- PdBr2 in R-3m: rev-vdW-DF2 theoretical band gap E$_g$ 0.00 eV
- MoCoBa₂O₆ in Fm3̄m, cubic, (001) plane strained biaxially by -2%: r2SCAN largest atomic spin magnetic moment 2.681 Bohr magnetons, spin polarization near the Fermi level -99.97 % [measured: unstrained MoCoBa2O6 (Fm-3m): ordered moment 2 μB (for Co, 4 K, neutron diffraction)]